r²SCAN predicts that tetragonal Nb4Fe2NiPtSn4 [I-4, #82] has a C33 of 289.5 GPa, a C44 of 70.14 GPa, a Voigt-Reuss-Hill Poisson ratio ν_VRH of 0.302, a vL (polycrystal) of 5.402 km s⁻¹, a S-wave velocity of the polycrystalline material of 2.876 km s⁻¹ and a Debye temperature from elastic constants of 363.2 K.

mBJ gives C7H3F2N [P21/m] (at 3 GPa) (remark: doubtful) a hole effective mass (harmonic mean over directions) of 2.411 m_e.

HSE predicts that tetragonal ordered PtNiGe0.5Si0.5 [P4mm, #99] has a density of states N(E) averaged over approximately EF ± 0.2 eV of 0.096 states/eV per atom, a modulus of rigidity (Hill average) of 72.02 GPa, a Young's modulus (Voigt–Reuss–Hill average) of 194.7 GPa, a C11 of 276.4 GPa, a C12 of 196.2 GPa and a C13 of 165.3 GPa.

r²SCAN gives rhombohedral HgAl4As4Se [R3m, #160] a ρ of 4.768 g cm⁻³, an average nearest-neighbor distance ⟨dNN⟩ of 2.455 Å, a lattice parameter a of 4.053 Å, a c-axis lattice parameter of 50.47 Å and an avg. NN distance at the Al site (4 neighbors) of 2.463 Å.

MACE-MPA-0 (machine-learned potential) gives orthorhombic ordered Hf0.5Zr0.5Ni4As2 [Cmmm, #65] (-1% (100) biaxial strain) a strain energy per atom of 2.240 meV per atom and a mean biaxial stress (tension positive) of -2.701 GPa.

r²SCAN gives orthorhombic Mg2Pt4B [Cmmm, #65] (-2% (001) biaxial strain) a lattice parameter a of 4.088 Å, a b of 11.66 Å, a c-axis lattice parameter of 4.270 Å, a ρ of 13.70 g cm⁻³, an average nearest-neighbor distance ⟨dNN⟩ of 2.263 Å and a minimum first-shell distance around Pt of 2.044 Å.

HSE predicts that trigonal Hf3Zr2VN6 [P3m1, #156] (+1% (0001) biaxial strain) has an atomic volume of 11.3 Å³ per atom.

MEAM (force field) predicts that monoclinic CoNi5 [C2/m, #12] (under biaxial strain of +2% in the (001) plane, other dimensions fixed) has a strain energy per atom of 12.02 meV per atom and a mean biaxial stress (tension positive) of 8.271 GPa.

r²SCAN gives orthorhombic LaTaN2O [Fmmm, #69] (-0.75% (001) biaxial strain) an atomic volume of 13.0 Å³ per atom.

LDA predicts that hexagonal Au2Pb3 [P6_3/mmc, #194] (-0.5% (0001) biaxial strain) has a theoretical band gap of 0.00 eV.

r2SCAN+D3(BJ) gives tetragonal V5S2 [I4/mmm, #139] an atomic volume of 13.7 Å³ per atom.

HSE06+D3(BJ) predicts that rhombohedral Bi3S4 [R-3m, #166] (-0.8% (0001) biaxial strain) has a density of states N(E) averaged over approximately EF ± 0.2 eV of 0.299 states/eV per atom, a strain energy per atom of 1.007 meV per atom and a mean biaxial stress (tension positive) of -0.859 GPa.

r²SCAN predicts that CsMg4SbBi2 [P4/mmm] has a theoretical band gap of 1.24 eV.

HSE gives monoclinic Sr5BiPO2 [Cm, #8] a theoretical band gap of 1.66 eV.

r2SCAN+D3(BJ) predicts that rhombohedral CS14 [R-3m, #166] (pressurized to 2 GPa) has an atomic volume of 22.7 Å³ per atom. In experiments on CS14 (R-3m) at ambient pressure, the volume is 25.30 Å³/atom (diffraction).

GGA-PBEsol gives HfTaNbN3 [P3m1] a ρ of 12.72 g cm⁻³, an average nearest-neighbor distance ⟨dNN⟩ of 2.196 Å, a lattice parameter a of 3.121 Å, a c-axis lattice parameter of 7.650 Å and an avg. NN distance at the Hf site (6 neighbors) of 2.217 Å.

rev-vdW-DF2 predicts that SnPtS4 [C2/m] has a bulk modulus B0 of 44 GPa.

BLYP gives trigonal BaSrZn6In [P3m1, #156] a density of states N(E) averaged over approximately EF ± 0.4 eV of 0.475 states/eV per atom.

r²SCAN predicts that monoclinic Ti3Pt5 [P2/m, #10] has an atomic volume of 15.2 Å³ per atom. As measured, Ti3Pt5 (Ibam) has a volume of 15.21 Å³/atom (diffraction).

GGA-PBEsol predicts that rhombohedral CeCdPO [R-3m, #166] has a largest atomic spin magnetic moment of 0.836 Bohr magnetons.

AM05 gives tetragonal Ga2S2Te [I4_1md, #109] (-3% (110) biaxial strain) a theoretical band gap of 2.01 eV.

LDA predicts that hexagonal VAlO3 [P6_3/mmc, #194] (90° spin spiral) has a largest atomic spin magnetic moment of 1.816 Bohr magnetons and an energy relative to the ferromagnetically initialized solution of -0.592 meV per V atom.

rVV10 gives monoclinic ordered Ge0.5Sn0.5SSe [Cm, #8] a theoretical band gap of 0.22 eV.

PET-OMAD-S (machine-learned potential) predicts that Sc2GeTe4 [I-4m2] has an atomic volume of 28.0 Å³ per atom.